formula; symmetry; theory; bulk modulus [GPa]; expt.
Be3ZnSe4; P-43m, #215; r2SCAN+rVV10; 78; -
Tl4Pd4Ba3; Immm, #71; r2SCAN; 52; -
GaNi6Si; P4/mmm, #123; r2SCAN; 220; -
Mn13Li11O32; C2/m, #12; r2SCAN+U; 119; -
SnAg2CaS4; I-42m, #121; r2SCAN+rVV10; 49; -
TiK2F6; P-3m1, #164; r2SCAN+U+rVV10; 38; -
Pr4As3Se; Cmmm, #65; r2SCAN; 75; -
Zn2SrAs2; P-3m1, #164; r2SCAN; 62; -
FeGd3O6; Cmc2_1, #36; r2SCAN+U; 143; -
Heusler AlTiCu2; -; r2SCAN; 150; -
Ta3W4; I4/mmm; r2SCAN; 265; -
RuZr3; P4/mmm, #123; r2SCAN; 123; -
CuLuO3; Pnma, #62; r2SCAN+U; 152; -
Lu6MoSb2; P-62m; r2SCAN; 69; -
ZnTi3O; Pm-3m, #221; PBEsol; 166; -
Rb2Sb4S7; P2_1/c, #14; r2SCAN+rVV10; 22; -
AlN; -; r2SCAN+rVV10; 212; bulk modulus = 210 GPa (wurtzite, derived from measured elastic constants)
In4Ba5Te4S7; Imm2, #44; r2SCAN; 34; -
K2Si2S5; C2/c; r2SCAN+rVV10; 20; -
SnAl2Cl8; C2/c, #15; r2SCAN+rVV10; 12; -
BiRhMg; Cmcm, #63; r2SCAN+rVV10; 97; -
hexagonal TaSi2; -; r2SCAN; 196; bulk modulus = 192.5 GPa (295 K, resonant ultrasound spectroscopy)
Ra2Ge; Fm-3m, #225; r2SCAN; 20; -
SiTe; Cmc21; r2SCAN+rVV10; 29; -